Simulation summary

Within HSE06@PBE, ordered Sn$_{1.5}$Ge$_{1.5}$N$_4$ (space group R3) ((0001) biaxial strain, ε = -0.8%) is found to have a calculated direct band gap of 1.978 eV.
Within DFT-PBEsol, PdRh$_3$ intermetallic (space group Pm-3m) is found to have a bulk modulus of 271 GPa.
Within DFT-PBE, AuCu3-type Bi$_3$La is found to have a min. optical phonon freq. at Γ (imag. as negative) of 68.02 1/cm.
Within DFT-PBEsol, Cu3O4 (space group Fd-3m) is found to have a cell volume per atom of 9.8 Å^3/atom.
Within DFT-PBE, Cd2SSe (space group P-4m2) is found to have a D$_{calc}$ of 4.984 g/cc, an avg. NN distance r$_{NN}$ of 2.609 angstrom, a cell length a of 4.293 angstrom, a cell parameter along the c axis of 6.073 angstrom and an average distance from the Cd site to its 4 nearest neighbors of 2.630 angstrom.
A freestanding sheet of ordered SnS$_{0.5}$Se$_{1.5}$ was studied in DFT (LDA) (remark: doubtful), where its conduction band minimum below the vacuum level equals 5.44 eV.
Within PBE+D3(BJ), BiSb$_3$Se$_6$ (space group R3m) ((0001) biaxial strain, ε = -4.5%) is found to have a cell volume per atom of 25.5 Å^3/atom.
Within PET-OMAD-S (machine-learned potential), the titanium carbide Ti$_4$C$_3$ (space group R-3m) ((10-10) biaxial strain, ε = +1.5%) is found to have a strain energy per atom of 3.117 meV/atom and an average in-plane stress (tensile positive) of 2.601 GPa.
Within rigid-ion Morse (force field), ordered Sn$_{0.5}$Ge$_{0.5}$O$_2$ (space group P2$_1$/c) ((001) biaxial strain, ε = -1%) is found to have a strain energy per atom of 3.195 meV/atom and an average in-plane stress (tensile positive) of -4.916 GPa.
ordered Ge$_{0.875}$Si$_{0.125}$ (space group P3m1) (+3% biaxial strain parallel to (0001), zero out-of-plane strain) was studied in DFT-PBEsol, where its min. optical phonon freq. at Γ (imag. as negative) equals 48.81 1/cm.
ordered HfS$_{0.5}$Se$_{1.5}$ (space group P3m1) ((0001) biaxial strain, ε = -1%) was studied in optB88-vdW, where its strain energy per atom equals 2.297 meV/atom and its average in-plane stress (tensile positive) equals -1.510 GPa.
Within DFT-r2SCAN, Ge$_2$O$_3$ (space group P2$_1$/c) is found to have a conduction-band effective mass of 0.88 mₑ.
Ga$_5$N$_2$As$_3$ (space group Imm2) was studied in LAK (remark: doubtful: it includes the strain energy of another functional's geometry), where its formation energy per atom equals -0.29 eV atom⁻¹.
Within PET-MAD-S 1.6+D3(BJ) (machine-learned potential), InSbSeTe2 (space group R3m) (-3% biaxial strain in the (0001) plane) is found to have a cell volume per atom of 28.8 Å^3/atom.
Within MACE-MPA-0 (machine-learned potential), NbSiC$_2$ (space group P3m1) is found to have a bulk modulus of 136 GPa.
ordered Sn$_{0.25}$Si$_{0.75}$O$_2$ (space group C2) (external pressure of 5 GPa) was studied in DFT-PBE, where its cell length a equals 6.785 angstrom, its b lattice parameter equals 6.716 angstrom, its cell parameter along the c axis equals 6.852 angstrom, its D$_{calc}$ equals 3.520 g/cc, its avg. NN distance r$_{NN}$ equals 1.656 angstrom and its minimum distance from O to its nearest neighbors equals 1.620 angstrom.
Within mBJ, the lead hafnium tin oxide Pb$_2$HfSnO$_6$ (space group I4mm) (external pressure of 2 GPa) is found to have a conduction-band effective mass of 0.37 mₑ.
GaIn$_3$Te$_2$Se$_2$ (space group C2) ((010) biaxial strain, ε = +0.75%) was studied in DFT-PBEsol, where its cell volume per atom equals 28.0 Å^3/atom.
Within DFT-r2SCAN, CO$_2$ (space group P6$_2$22) (external pressure of 6 GPa) is found to have a conduction-band effective mass of 1.18 mₑ.
Within DFT-PBEsol, NiPt intermetallic (space group R-3m) ((0001) biaxial strain, ε = +2%) is found to have a density of states N(E) averaged over approximately E$_F$ ± 0.2 eV of 1.574 states/eV per atom, a Fermi-surface average of v$_F$ of 3.098 10⁵ m/s, a DOS spin polarization near E$_F$ of -68.47 % and a maximum local spin moment of 0.844 μ_B. In experiments on unstrained Ni0.5Pt0.5 (alloy, Fm-3m), the ordered moment is 0.28 μB (for Ni, magnetic diffuse neutron scattering).
InAl$_2$ intermetallic (space group I4/mmm) (external pressure of 4 GPa) was studied in DFT-PBEsol (remark: doubtful), where its density of states N(E) averaged over approximately E$_F$ ± 0.2 eV equals 0.371 states/eV per atom.
ordered W$_{0.5}$Mo$_{0.5}$S$_2$ (space group P-6m2) (uniaxial strain ε = +1% along [1-100]) was studied in GFN1-xTB (tight binding) (remark: doubtful: it relaxed to a cell whose proportions differ from the given one's by over 8%), where its strain energy per atom equals 0.888 meV/atom and its tension-positive uniaxial stress equals 1.620 GPa.
Within DFT (LDA), a freestanding sheet of vanadium tungsten selenide VWSe$_4$ (in the MoWSe$_4$ lattice) is found to have a density of states N(E) averaged over approximately E$_F$ ± 0.2 eV of 0.645 states/eV per atom and a maximum local spin moment of 0.000 μ_B.
ScCuSTe (space group Pmm2) (-1% uniaxial strain along [001]) was studied in DFT-r2SCAN, where its cell volume per atom equals 21.6 Å^3/atom.
HfMgSi$_2$O$_7$ (space group C2) ((010) biaxial strain, ε = +1.2%) was studied in DFT-PBE, where its distance from hafnium to the furthest atom in its first coordination sphere equals 2.163 angstrom and its lattice strain perpendicular to the (010) planes equals -1.023 %.
Within DFT-PBEsol, the cobalt nickel silicide Co$_2$NiSi$_6$ (space group P-3m1) (external pressure of 6 GPa) is found to have a cell length a of 3.721 angstrom, a cell parameter along the c axis of 9.171 angstrom, a D$_{calc}$ of 5.211 g/cc, an avg. NN distance r$_{NN}$ of 2.263 angstrom, a minimum distance from Co to its nearest neighbors of 2.244 angstrom and a distance from cobalt to the furthest atom in its first coordination sphere of 2.290 angstrom.
Within PBEsol+D3, kyanite (Al$_2$SiO$_5$) (space group P-1) is found to have a calculated bandgap of 5.63 eV. Experimentally, it has a band gap of 9.4 eV (kyanite, 300 K, normal-incidence specular reflectance).
Within DFT-r2SCAN, BiScO3 (space group R3c) (at 5 GPa) is found to have an ε$_s$ of 44.3.
TiW$_5$ intermetallic (space group Cmmm) was studied in SevenNet-l3i5 (machine-learned potential), where its cell volume per atom equals 16.1 Å^3/atom.
Within rev-vdW-DF2, PbGe$_2$C (space group P3m1) (external pressure of 1 GPa) is found to have a relative volume change of -1.450 %.
Within optB86b-vdW, Ti$_2$Pt$_2$GeSi$_3$ (space group Pm) (in the Pt$_2$Ni$_2$GeSi$_3$ lattice) is found to have a density of states N(E) averaged over approximately E$_F$ ± 0.2 eV of 0.526 states/eV per atom.
Within PBE0@PBE, ordered Ga$_{0.5}$Al$_{1.5}$O$_3$ (space group R-3) is found to have a calculated bandgap of 7.11 eV. Experiment gives Ga0.5Al1.5O3 (alloy, R-3c) a band gap of 7.88 eV (film, XPS energy-loss onset).